{"formula": "tetragonal La8Zn", "sg": "I4/mmm, #139", "xc": "DFT (PBEsol)", "electronic density of states near the Fermi level (within about 0.2 eV) [states/eV per atom]": 1.466, "G_VRH [GPa]": 11.90, "polycrystalline Young's modulus (Hill) [GPa]": 31.49, "elastic stiffness c11 [GPa]": 53.41, "elastic stiffness c12 [GPa]": 18.24, "elastic stiffness c13 [GPa]": 19.25}
{"formula": "(001) monoclinic Ni5Cu6 surface", "sg": "C2/m, #12", "case": "10.7 Å thick film", "xc": "DFT (r2SCAN)", "surface energy γ [J m-2]": 2.29}
{"formula": "tetragonal Rh2WO6", "sg": "P42/mnm, #136", "case": "vanadium on the tungsten site, substituted fraction x = 1/4", "xc": "LDA+U", "electronic density of states near the Fermi level (within about 0.4 eV) [states/eV per atom]": 0.356}
{"formula": "rhombohedral Al6C3N2", "sg": "R-3m, #166", "case": "arsenic on the aluminum site (next to 3 C), substituted fraction x = 1/18", "xc": "r²SCAN+rVV10", "substitutional energy [eV]": 3.89}
{"formula": "(001) orthorhombic YAlO3 surface", "sg": "Pnma, #62", "case": "10.3 Å thick film", "xc": "DFT (PBEsol)", "surface energy γ [J m-2]": 1.73}
{"formula": "tetragonal V2Co2Zn", "sg": "P4/mbm, #127", "xc": "DFT (r2SCAN)", "electronic density of states near the Fermi level (within about 0.4 eV) [states/eV per atom]": 0.722}
{"formula": "brookite TiO2", "sg": "Pbca", "case": "(010) surface, 9.2 Å film", "experiment": "bulk TiO2 (brookite, Pbca): band gap = 3.2 eV", "xc": "hybrid DFT (HSE06)", "computed lowest direct bandgap [eV]": 4.130}
{"formula": "tetragonal Fe3Co5", "sg": "P4mm, #99", "case": "nickel on the cobalt site (site 1 of 5), substituted fraction x = 1/20", "xc": "DFT (r2SCAN)", "electronic density of states near the Fermi level (within about 0.4 eV) [states/eV per atom]": 0.673, "degree of spin polarisation around E_F [%]": -60.44, "net spin magnetic moment per cell [Bohr magnetons]": 70.76, "maximum site-projected spin moment [Bohr magnetons]": 3.031}
{"formula": "tetragonal AgCuAsO4", "sg": "I-4, #82", "case": "lead on the silver site, substituted fraction x = 1/4", "xc": "AM05", "net spin magnetic moment per cell [Bohr magnetons]": 2.938, "maximum site-projected spin moment [Bohr magnetons]": 0.434}
{"formula": "(100) orthorhombic InTaO4 surface", "sg": "Cmmm, #65", "case": "6.8 Å thick film", "xc": "hybrid DFT (HSE06)", "computed lowest direct bandgap [eV]": 3.181}
{"formula": "trigonal BaIrPdO6", "sg": "P312, #149", "case": "neutral barium self-interstitial, simulation box of 27 atoms", "xc": "r²SCAN-L", "computed largest gap near E_F [eV]": 0.212, "computed E_LUMO − E_HOMO [eV]": 0.000}
{"formula": "Rb2TeCl2Br4", "sg": "I4/m", "case": "Sb substituting for Te, 1 in 4", "xc": "DFT (r2SCAN)", "computed largest gap near E_F [eV]": 1.348, "computed E_LUMO − E_HOMO [eV]": 0.273}
{"formula": "triclinic K2H2SeS", "sg": "P1, #1", "xc": "DFT (PBEsol)", "mass density [g cm⁻³]": 1.624, "average distance from each atom to its closest neighbor [Å]": 2.001, "lattice constant a [Å]": 6.705, "length of lattice vector b [Å]": 6.786, "lattice constant c [Å]": 9.806, "average distance from Se to the nearest atom [Å]": 1.486}
{"formula": "orthorhombic BaS3", "sg": "P21212, #18", "experiment": "BaS3 (P-421m): optical gap = 2.6 eV (give or take 0.1, at room temperature, from a Tauc plot of transmittance, on a polycrystalline film)", "xc": "DD-RSH-CAM", "computed largest gap near E_F [eV]": 2.464, "computed E_LUMO − E_HOMO [eV]": 2.464}
{"formula": "Pt5SnSb", "sg": "P4/mmm", "xc": "DFT (PBEsol)", "electronic density of states near the Fermi level (within about 0.4 eV) [states/eV per atom]": 0.387}
{"formula": "Y3Al2N5", "sg": "Immm", "xc": "DFT (r2SCAN)", "largest normal-mode wavenumber at the simulation cell's Brillouin-zone center [cm-1]": 711.5}
{"formula": "Ta4NbC5", "case": "(001) film, t ≈ 9 Å, outermost Ta atoms replaced with Ti", "xc": "hybrid DFT (HSE06)", "electronic density of states near the Fermi level (within about 0.2 eV) [states/eV per atom]": 0.155}
{"formula": "rhombohedral Sr3Lu4O9", "sg": "R3, #146", "case": "zirconium on the lutetium site (site 3 of 4), substituted fraction x = 1/8", "xc": "hybrid DFT (HSE06)", "substitutional energy [eV]": 1.01}
{"formula": "TiSn3SSe7", "sg": "P3m1", "case": "N substituting for Se (site 4 of 7), 1 in 28", "xc": "rVV10", "net spin magnetic moment per cell [Bohr magnetons]": 1, "maximum site-projected spin moment [Bohr magnetons]": 0.508}
{"formula": "(100) tetragonal MgC2 surface", "sg": "P42/mnm, #136", "case": "15.7 Å thick film", "xc": "HISS", "computed band gap E_g [eV]": 3.81}
{"formula": "monoclinic MnVSe3", "sg": "Pm, #6", "xc": "rVV10", "electronic density of states near the Fermi level (within about 0.4 eV) [states/eV per atom]": 0.659, "maximum site-projected spin moment [Bohr magnetons]": 3.038}
{"formula": "cubic B4As3P", "sg": "P-43m, #215", "xc": "DFT (PBEsol)", "average volume per atom [Å³/atom]": 13.1}
{"formula": "tetragonal TiCu5In2", "sg": "P4/mmm, #123", "xc": "DFT (PBEsol)", "electronic density of states near the Fermi level (within about 0.4 eV) [states/eV per atom]": 0.428}
{"formula": "triclinic HfZr5C5", "sg": "P-1, #2", "case": "neutral nitrogen interstitial, 33-atom host supercell, chemical potentials taken from the elemental phases", "xc": "hybrid DFT (HSE06)", "remark": "doubtful: it includes the strain energy of another functional's geometry", "E_f [eV]": -4.42}